DFT results

[PBEsol] BAl2Sb2As (P3m1): shear modulus (Hill average) = 23.50 GPa, Young's modulus (Hill average) = 62.42 GPa, elastic constant C11 = 77.25 GPa, elastic constant C12 = 46.68 GPa, elastic constant C13 = 38.90 GPa, elastic constant C33 = 161.1 GPa
[HSE06] CrTa4NbSi6 (P2/m): formation energy = -0.05 eV/atom
[B3PW91] C4H9N5 (C2/c), -1.5% biaxial strain in the (001) plane: calculated band gap = 7.27 eV
[r2SCAN] La2CoAg (R-3m): density = 6.837 g/cm³, mean distance to the nearest neighbour = 2.909 Å, lattice constant a = 4.054 Å, lattice constant c = 22.76 Å, shortest distance from Ag to another atom = 3.264 Å
[PBEsol] InAl3As2P2 (P3m1): calculated band gap = 1.44 eV
[r2SCAN] TiWPt2Si4 (P2/m): formation energy = -0.41 eV/atom
[SevenNet-0 (machine-learned potential)] SrRuO3 (P63mc), at 15 GPa (remark: doubtful): volume = 11.9 Å³/atom; vs lab value: SrRuO3 (Pnma) at ambient pressure: volume = 12.08 Å³/atom (diffraction)
[rev-vdW-DF2] alpha-nitrogen (Pa-3) (remark: doubtful: the pseudopotential, basis or grid may have caused an error): mean electron effective mass = 1.79 m_e